First-principles data

We ran PET-OMat-S (machine-learned potential) on FeNi2TeO6 (R3) (remark: not the ground state) and found that its cell volume per atom is 11 Å^3/atom.
We ran PET-OMat-S (machine-learned potential) on CaPdCoSb2 (P-4m2) and found that its cell volume per atom is 22 Å^3/atom.
We ran SevenNet-l3i5 (machine-learned potential) on Ag2F3 (R-3c) (remark: doubtful: it relaxed to a cell whose proportions differ from the given one's by over 8%) and found that its cell volume per atom is 16 Å^3/atom.
We ran GFN1-xTB (tight binding) on GaAl2P3 (I-4m2) (-1% biaxial strain in the (100) plane) and found that its cell volume per atom is 21 Å^3/atom.
We ran LDA on Ti3SnO8 (C2/m) and found that its cell volume per atom is 11 Å^3/atom.
We ran PET-OMat-S (machine-learned potential) on ZrHf3Si4 (Pm) (-2.4% biaxial strain in the (001) plane) and found that its cell volume per atom is 17 Å^3/atom.
When MoO2 (Fm-3m) is calculated with PBE, the cell volume per atom is 10 Å^3/atom. In the lab, MoO2 (P21/c) shows a volume of 10.96 Å³/atom (diffraction).
When Al4NPAs2 (P-42m) (at 2 GPa) is calculated with PBEsol, the cell volume per atom is 18 Å^3/atom.
We ran optB88-vdW on Ca2GaSbO6 (P4/mmm) and found that its cell volume per atom is 12 Å^3/atom.
When Pb3SnS4 (P4/mmm) is calculated with PBEsol, the cell volume per atom is 25 Å^3/atom.
When InGaO3 (R32) is calculated with PBE, the cell volume per atom is 12 Å^3/atom. Experiment gives InGaO3 (P63/mmc) a volume of 11.42 Å³/atom (diffraction).
We ran MACE-MPA-0 (machine-learned potential) on MgZnW2O8 (P2) (at 4 GPa) and found that its cell volume per atom is 11 Å^3/atom.
When VTaO2Se2 (Cmmm) is calculated with PBEsol, the cell volume per atom is 15 Å^3/atom.
When high quartz (SiO2) (+4.5% biaxial strain in the (0001) plane) is calculated with PET-OMat-S (machine-learned potential), the cell volume per atom is 14 Å^3/atom. In the lab, unstrained SiO2 (P6222) shows a volume of 13.23 Å³/atom (diffraction).
We ran PBEsol on Sc2GaAlO6 (P-6m2) (-2.25% uniaxial strain along [1-100]) and found that its cell volume per atom is 11 Å^3/atom.
We ran rVV10 on GeBi4Te7 (P-3m1) (at 2 GPa) and found that its cell volume per atom is 33 Å^3/atom.
When LuSc3Ga2Al2O12 (R3) (+1.2% uniaxial strain along [0001]) is calculated with SevenNet-0 (machine-learned potential), the cell volume per atom is 11 Å^3/atom.
We ran GFN1-xTB (tight binding) on In3GaN4 (P3m1) (-1% biaxial strain in the (0001) plane) and found that its cell volume per atom is 16 Å^3/atom.
We ran PBE+D3(BJ) on Ga2AlP2N (P3m1) (-1% biaxial strain in the (11-20) plane) and found that its cell volume per atom is 17 Å^3/atom.
When MgSn2O5 (Cmcm) (at 5 GPa) is calculated with rigid-ion Morse (force field), the cell volume per atom is 13 Å^3/atom.
When BP (P-6m2) (started as WC type) is calculated with LDA, the cell volume per atom is 10 Å^3/atom. As measured, BP (F-43m) has a volume of 11.68 Å³/atom (diffraction).
We ran PBEsol on Mo2N (I41/amd) (+1.2% biaxial strain in the (001) plane) and found that its cell volume per atom is 12 Å^3/atom. In the lab, unstrained Mo2N (I41/amd) shows a volume of 11.76 Å³/atom (diffraction).
When GePbCSn (P-4m2) is calculated with PBE, the cell volume per atom is 24 Å^3/atom.
When CdHg3Cl8 (P-42m) is calculated with PBE+D3(BJ), the cell volume per atom is 28 Å^3/atom.
We ran PBEsol on Zr5Al2C3 (R-3m) and found that its cell volume per atom is 16 Å^3/atom.
We ran PET-OMat-S (machine-learned potential) on K3RbNa4Te4 (P-43m) and found that its cell volume per atom is 41 Å^3/atom.
When CaBe2Ge2-type SrPd2Sb2 is calculated with PET-MAD-S 1.6 (machine-learned potential), the cell volume per atom is 23 Å^3/atom.
When Ta2Co (I4/mcm) (-2% biaxial strain in the (001) plane) is calculated with SevenNet-l3i5 (machine-learned potential), the cell volume per atom is 15 Å^3/atom. In experiments on unstrained Ta2Co (I4/mcm), the volume is 15.49 Å³/atom (diffraction).
When MgCu2PbTe4 (I-4) is calculated with PBE, the cell volume per atom is 32 Å^3/atom.
When InGa2AlAs4 (R3m) (-3% uniaxial strain along [0001]) is calculated with PBE, the cell volume per atom is 25 Å^3/atom.
When V6CuNi (Pm-3) is calculated with PBE, the cell volume per atom is 13 Å^3/atom.
We ran PBE on ZnNi2O4 (Imma) and found that its cell volume per atom is 10 Å^3/atom.